When the magnesium manganese selenide MgMn$_{5}$Se$_{6}$ (P$\bar{6}$2m, #189) is calculated with DFT (PBEsol), the total magnetic moment per atom is 1.98 μ_B/atom. When indium(II) sulfide (Pnnm, #58) is calculated with GLLB-SC, the m$_{e}$* is 0.52 m_e. Experimentally, InS (Pnnm) has an electron mass of 0.4 m_e (orthorhombic). When the tin sulfide SnS$_{3}$ (P4/nmm, #129) is calculated with DFT-LDA, the mean atomic volume is 19.7 Å^3/atom. We ran r2SCAN meta-GGA on trigonal barium silicide (under uniaxial strain of +1.6% in the [11$\bar{2}$0] direction) and found that its a-axis lattice constant is 4.054 Å, its c-axis length is 5.358 Å, its theoretical density is 4.170 g/cm^3, its average nearest-neighbor distance is 2.729 Å, its distance from silicon to the closest atom in its first coordination shell is 2.437 Å and its longest center-to-vertex distance in the Si coordination polyhedron is 2.456 Å. In experiments on BaSi2 (high-pressure form, EuGe2 type, P-3m1), the density is 4.26 g/cm³. In experiments on unstrained BaSi2 (P-3m1), a = 4.061, c = 5.293 Å (polycrystal, powder XRD). We ran r2SCAN meta-GGA on the lead ruthenium bismuth oxide Pb$_{2}$RuBiO$_{6}$ (Fm$\bar{3}$m, #225) and found that its largest single-site spin moment (m$_{max}$) is 2.096 μ_B. When the Ag-In compound Ag$_{4}$In (R$\bar{3}$m, #166) is calculated with BEEF-vdW, the mean atomic volume is 20.0 Å^3/atom. We ran DD-r2SCANH on the yttrium gallium oxide YGaO$_{3}$ (Pm$\bar{3}$m, #221) and found that its calculated bandgap energy is 4.95 eV. When the gallium indium aluminum nitride GaIn$_{3}$AlN$_{5}$ (R3m, #160) is calculated with r2SCAN meta-GGA, the theoretical density is 6.206 g/cm^3, the average nearest-neighbor distance is 2.019 Å, the a-axis lattice constant is 3.369 Å, the c-axis length is 41.73 Å and the ⟨d$_{NN}$⟩ (Ga site, 4-fold coordination) is 2.009 Å. When a 2D sheet of InSiTe$_{3}$ is calculated with HSEsol, the calculated bandgap energy is 1.41 eV. We ran r2SCAN+rVV10 on Ge$_{3}$S$_{2}$Te$_{4}$ (P3m1, #156) (pressure: 1 GPa) and found that its mean atomic volume is 24.5 Å^3/atom. When the sodium indium gallium iodide NaIn$_{2}$GaI$_{4}$ (P2/m, #10) is calculated with DFT (PBEsol), the Debye temperature from elastic wave velocities is 129.9 K. We ran HSE06 hybrid DFT on the chromium tungsten nitride CrWN$_{2}$ (Cm, #8) (-0.75% isotropic strain within the (001) plane) and found that its calculated bandgap energy is 0.00 eV.